Calculated properties

| crystal | symmetry | system | method | remark | result | expt. |
|---|---|---|---|---|---|---|
| SnAg4Sb | P4/mmm | (110)-plane biaxial strain: +1.5% | AM05 | - | average volume per atom 19.7 Å³/atom | - |
| cooperite (PtS) | - | - | DFT (PBEsol) | - | lowest zone-center optical phonon frequency (negative if imaginary) 105.9 1/cm | - |
| Pb4SSe2Te | P4/mmm | (001)-plane biaxial strain: -1% | ωB97X | - | calculated smallest direct gap 4.117 eV | - |
| ZnMg2N2 | C2/m | - | r2SCAN meta-GGA | - | lowest zone-center optical phonon frequency (negative if imaginary) 107.5 1/cm; average κL at room temperature 8.631 W/m·K; κl,avg (300 K, no isotope scattering) 8.875 W/m·K | - |
| TiZrSb2 | R-3m | - | OFR2 | - | electronic density of states near the Fermi level (within about 0.2 eV) 0.851 states/eV per atom; mean carrier speed at the Fermi energy 3.419 10⁵ m/s | - |
| Ir5Mn | Cmmm | - | DFT (PBEsol) | - | polycrystalline longitudinal elastic wave velocity vl 5.567 km s⁻¹; shear sound speed (polycrystalline) 3.292 km s⁻¹; ΘD (elastic) 454.5 K | - |
| CaYRh2 | Fm-3m | on the lattice of CaYPt2 | HSE12s+SOC | - | calculated E_gap 0.00 eV | - |
| AlZn2PN4 | I-4 | - | TASK | - | electron band mass 0.41 m_0 | - |
| PbLaSbO6 | P312 | (11-20) plane strained biaxially by +2%, remaining dimensions unchanged | DFT (PBEsol) | - | strain energy per atom 9.465 meV per atom; half-trace of the in-plane stress tensor (compression negative) 4.891 GPa | - |
| Ag2CaSiSTe3 | Cm | - | HSE06 hybrid DFT | - | lowest zone-center optical phonon frequency (negative if imaginary) 22.65 1/cm | - |
| IrNi4Zn5 | P4/mmm | - | TM | - | electronic density of states near the Fermi level (within about 0.2 eV) 0.423 states/eV per atom | - |
| B4PAs2Sb | R3m | - | MS0 | - | E_f -0.03 eV/atom | - |
| L21 InAg2La | - | - | OFR2 | - | calculated E_gap 0.00 eV | - |
| TiLa2SnO6 | P2_1/c | - | r2SCAN meta-GGA | - | E_f -3.03 eV/atom | - |
| cubic spinel In2CdO4 | - | (111)-plane biaxial strain: +2.4% | r2SCAN meta-GGA | - | lowest zone-center optical phonon frequency (negative if imaginary) 85.06 1/cm | - |
| CuAu-ordered InCuS2 | - | (001)-plane biaxial strain: -1% | PET-MAD-S 1.6+D3(BJ) (machine-learned potential) | - | average volume per atom 20.7 Å³/atom | unstrained InCuS2 (I-42d): volume 21.04 Å³/atom (diffraction) |
| PdRb2H2 | I4/mmm | - | DFT (PBEsol) | doubtful | ε∞ (isotropic average) 5.353; static refractive index n(0) averaged over directions 2.314 | - |
| WZrS2Se2 | P3m1 | +0.8% biaxial strain in the (0001) plane | GFN1-xTB (tight binding) | doubtful: it relaxed to a cell whose proportions differ from the given one's by over 8%; without LO-TO splitting | highest phonon wavenumber at q = 0 (without LO–TO splitting) 369 1/cm | - |
| Hf2S3Se | Pm | - | vdW-DF3-opt1 | - | average volume per atom 22.6 Å³/atom | - |
| HgCd3S2Se2 | R3m | - | DFT-LDA | - | bulk modulus B0 60 GPa | - |
| Nb3C | Immm | - | WC | - | electronic density of states near the Fermi level (within about 0.2 eV) 0.747 states/eV per atom; mean carrier speed at the Fermi energy 3.325 10⁵ m/s | - |
| SnCdNa2S4 | I-4 | - | r2SCAN meta-GGA | - | theoretical density 3.149 g/cm3; average nearest-neighbour interatomic distance 2.514 Å; unit-cell parameter a 6.446 Å; cell parameter along the c axis 10.29 Å; average distance from Na to its 4 nearest neighbors 2.779 Å | - |
| ScCaSe2 | P4/mmm | - | DFT-LDA | - | lowest zone-center optical phonon frequency (negative if imaginary) 89.73 1/cm | - |
| GeSiC2 | P-6m2 | [11-20] axis strained uniaxially by +1% | GFN1-xTB (tight binding) | - | average volume per atom 18.3 Å³/atom | - |
| SnMnTl2Te4 | I-42m | - | CAM-B3LYP | - | average volume per atom 35.8 Å³/atom | volume 31.72 Å³/atom (175 K, diffraction) |
| BiSn3Al2Au4Sb2 | I-42m | using the Au4In2Sn3BiSb2 cell parameters | DFT-LDA | - | calculated E_gap 0.00 eV | - |
| Ga2ZnPdY | I-4m2 | - | BLYP | - | calculated E_gap 0.00 eV | - |
| rhombohedral Se | R-3 | at a pressure of 8 GPa | HSE06+D3 | - | calculated smallest direct gap 1.716 eV | Se (P3221) at ambient pressure: smallest direct gap 1.95 eV (at an unstated temperature) |
| CuRuHf2 | P4/mmm | - | PET-OMat-S (machine-learned potential) | - | lowest zone-center optical phonon frequency (negative if imaginary) 82.86 1/cm | - |
| Rh2SrB2 | Fddd | - | HSE06 hybrid DFT | doubtful: it includes the strain energy of another functional's geometry | E_f -0.69 eV/atom | - |
| AlNiCrTi | F-43m | [001] axis strained uniaxially by -1.2% | HSE06 hybrid DFT | - | magnetic moment 1.25 μ_B/atom | - |
| Cd5Se3Te2 | Imm2 | -0.8% biaxial strain in the (010) plane | bond-order (force field) | - | average volume per atom 29.7 Å³/atom | - |